Simulation summary

| crystal | symmetry | case | method | remark | result | observed |
|---|---|---|---|---|---|---|
| MAX-phase Ti2CGe | - | - | DFT (PBEsol) | - | resistivity at 300 K 16.0 μΩ cm | resistivity 30 μΩ cm (211 MAX phase, 300 K) |
| Cs2HfBr4I2 | I4/mmm | - | DFT (PBEsol) | doubtful | mean electron mass 1.19 electron masses | - |
| Co2Sn3Pb | Fmm2 | - | r2SCAN meta-GGA | - | mean distance from Pb to its 15 nearest neighbours 3.181 Å | - |
| 1T-HfSe2 | P-3m1 | +4.5% shear strain between [1-100] and [0001] | rVV10 | - | lowest optical phonon at the zone centre (negative if imaginary) 81.54 cm⁻¹ | - |
| RhNi2Ag3 | P4/mmm | - | HISS | - | net moment 0.54 μB per atom | - |
| B8 AlP | - | under 2 GPa pressure | DFT (PBEsol) | - | density of states within about 0.2 eV of the Fermi level 0.178 states/eV per atom; mean Fermi velocity 5.754 10⁵ m/s | - |
| ZnSnSe | P3m1 | on the lattice of HgSnSe | HISS | - | density of states within about 0.2 eV of the Fermi level 0.098 states/eV per atom | - |
| LiTiRhPb | F-43m | - | PET-OMAD-S+D3(BJ) (machine-learned potential) | - | bulk modulus 141 GPa | - |
| ZnPbP2 | I-42d | +1% (001) biaxial strain | PET-OMat-S+D3(BJ) (machine-learned potential) | - | energy relative to the unstrained cell 1.216 meV/atom; mean in-plane stress, positive in tension 0.818 GPa | - |
| Sn4CGe3 | P-4m2 | - | PET-OMat-S (machine-learned potential) | - | lowest optical phonon at the zone centre (negative if imaginary) 42.51 cm⁻¹ | - |
| ThCr2Si2-type GdIr2Si2 | - | +2% (001) biaxial strain | LDA+U | - | net moment 0.00 μB per atom | - |
| NiPdIn4 | P4/mmm | - | HSE06 hybrid DFT | - | bulk modulus 89 GPa | - |
| Ca2MgNAs | P4/mmm | - | SevenNet-0 (machine-learned potential) | - | elastic constant C44 42.90 GPa; Poisson's ratio (Hill average) 0.265; longitudinal speed of sound in a polycrystal 6.168 km/s; transverse speed of sound in a polycrystal 3.487 km/s; elastic Debye temperature 428.5 K | - |
| ordered AlAs0.5Sb0.5 | R3m | - | PET-OMat-S (machine-learned potential) | - | volume 26.8 Å³ per atom | - |
| MgHfO3 | R-3 | - | DFT (PBEsol) | doubtful | mean electron mass 2.00 electron masses | - |
| La2Ge2Se | R-3m | under 4 GPa pressure | PET-OMAD-S (machine-learned potential) | - | volume 23.9 Å³ per atom | - |
| ZrRu3Si2 | P6/mmm | - | HISS | without LO-TO splitting | top optical phonon 501 cm⁻¹ | - |
| Sr2Au2CoO2S2 | I4/mmm | - | optB88-vdW | - | volume 16.9 Å³ per atom | - |
| ZrAgGa | Amm2 | - | HSE06 hybrid DFT | - | volume 18.3 Å³ per atom | - |
| La4Cr4SeS | C2/m | - | DFT (PBEsol) | not the ground state; doubtful | lowest optical phonon at the zone centre (negative if imaginary) 78.75 cm⁻¹ | - |
| InGa4P3As2 | Imm2 | fixed InAl4P3As2 cell | rMGGAC | - | calculated band gap 2.11 eV | - |
| BaCa3S4 | Cmmm | - | r2SCAN+rVV10 | - | calculated band gap 2.52 eV | - |
| MgIr2 | Fd-3m | - | r2SCAN meta-GGA | - | volume 16.3 Å³ per atom | MgIr2 (P63/mmc): volume 16.17 Å³/atom (diffraction) |
| Pb2HfTiO6 | Imm2 | - | r2SCAN meta-GGA | - | lattice constant a 5.401 Å; lattice constant b 5.432 Å; lattice constant c 9.657 Å; density 8.636 g/cm³; mean distance to the nearest neighbour 2.059 Å | - |
| MnS | I-4m2 | - | DFT-LDA | - | calculated band gap 0.48 eV | - |
| HfZrPd4 | F-43m | - | HSEsol | - | volume 16.7 Å³ per atom | - |
| SrCuZnGa | R3m | - | DFT (PBEsol) | - | resistivity times mean free path, ρλ (in the basal plane) 10.45 10⁻¹⁶ Ω m²; Poisson's ratio (Hill average) 0.293; longitudinal speed of sound in a polycrystal 3.986 km/s; transverse speed of sound in a polycrystal 2.158 km/s; elastic Debye temperature 258.6 K | - |
| La2Co4ZnGe3 | P-4m2 | - | TPSS | doubtful: it includes the strain energy of another functional's geometry | energy of formation -0.45 eV per atom | - |
| MgNiO2 | I41/amd | - | HSEsol | not the ground state | calculated band gap 3.24 eV | - |
| Y2AgSi | Amm2 | - | r2SCAN meta-GGA | - | electron-phonon coupling constant λ 0.230; electrons' mean free path at 300 K 6.492 nm | - |
| Sr2MgPbTe4 | P2/m | - | HSE06 hybrid DFT | - | calculated band gap 2.33 eV | - |
| Co4Ga3Ge | P4/mmm | [110] axis strained by +1%, remaining dimensions unchanged | PET-OMat-S (machine-learned potential) | - | energy relative to the unstrained cell 0.890 meV/atom; uniaxial stress, positive in tension 2.325 GPa | - |